Pd7Pt (Fm-3m) by GGA-PBE → E_form -0.02 eV per atom
copper germanium selenide (#119) by r²SCAN → E_form -0.19 eV per atom; vs expt.: Cu2GeSe3 (Cc): formation enthalpy = -170 kJ/mol (at 298 K, by electromotive force measurements)
BiMn6O12P (#216) by r²SCAN → E_form -2.05 eV per atom
Sr3Re2O7 (I4/mmm) by r2SCAN+rVV10 → E_form -2.50 eV per atom
PtTi5Sb3 (#193) by r²SCAN → E_form -0.66 eV per atom
SrLa2Sc2O7 (I4/mmm) by PBE0 → E_form -3.51 eV per atom
BiBa2CsCl2 (#164) by HSEsol → E_form -1.85 eV per atom
TlLiCs2F6 (#225) by r²SCAN → E_form -2.68 eV per atom